compound & symmetry & system & theory & volume [Å³ per atom] & expt. \\
\hline
BaSeO3 & P21/m & - & r²SCAN & 17 & - \\
H1 La6 Ni6 Zn6 & P-6 & non-spin-polarized & r²SCAN & 19 & - \\
Ge1 Hg2 Se4 & I-4 & - & r2SCAN+rVV10 & 26 & volume 25.93 Å³/atom (diffraction) \\
Se3 Sr1 Ta1 & P6_3/mmc & - & r2SCAN+rVV10 & 25 & - \\
Ag3 Cu1 Ge4 La12 S28 & P3 & - & r2SCANh & 23 & - \\
LiCaIr4Ge4 & P4/mmm & - & r²SCAN & 18 & - \\
Be8 Ge4 P16 Si3 W1 & I-4 & - & r²SCAN & 17 & - \\
Ca1 Ga2 O4 & P2_1/c & - & HSE & 13 & volume 13.29 Å³/atom (diffraction) \\
Al1 Rh1 Tm1 & Pnma & - & r²SCAN & 18 & - \\
In5P3S3 & Pmm2 & - & r2SCAN+rVV10 & 26 & - \\
Tc2FeSi & Fm-3m & - & r²SCAN & 13 & - \\
Al1 Li2 Ni3 O6 & C2 & - & r²SCAN & 8 & - \\
Bi1 Sc2 Te1 & Pbcm & - & r²SCAN & 27 & - \\
Li1 O4 Sc1 Si1 & Pnma & - & r²SCAN & 11 & volume 10.70 Å³/atom (diffraction) \\
Ce3 Mn4 Sn4 & Immm & - & r²SCAN & 24 & - \\
GaMoO2 & P2/c & - & r2SCAN+rVV10 & 11 & - \\